DFT results

PET-OMat-S (machine-learned potential) run on tetragonal InTlTe2 (I4/mcm), -3% biaxial strain in the (100) plane finished: cell volume per atom = 33.7 Å³ per atom [experimental value: unstrained InTlTe2 (I4/mcm): volume = 32.28 Å³/atom (diffraction)]
vdW-DF3-opt1 run on PbBaNCl (Pmm2), at 3 GPa finished: cell volume per atom = 24.7 Å³ per atom
MACE-MPA-0+D3(BJ) (machine-learned potential) run on Pb3O4 (Pbam) finished: cell volume per atom = 17.1 Å³ per atom [experimental value: Pb3O4 (P42/mbc): volume = 18.20 Å³/atom (293 K, diffraction)]
WC run on Cd3HgS4 (Pm-3m) finished: cell volume per atom = 19.9 Å³ per atom
GGA-PBEsol run on Ag2Pd5Zr (I4/mmm) finished: cell volume per atom = 15.6 Å³ per atom
MACE-MPA-0 (machine-learned potential) run on NiTa8 (I4/mmm) finished: cell volume per atom = 17.4 Å³ per atom
PET-MAD-S 1.6+D3(BJ) (machine-learned potential) run on C14H14N4O6 (P-1) finished: cell volume per atom = 8.7 Å³ per atom [experimental value: volume = 8.87 Å³/atom (100 K, diffraction)]
rev-vdW-DF2 run on Hf2TaS2Se4 (P3m1), -1.6% uniaxial strain along [0001] finished: cell volume per atom = 22.5 Å³ per atom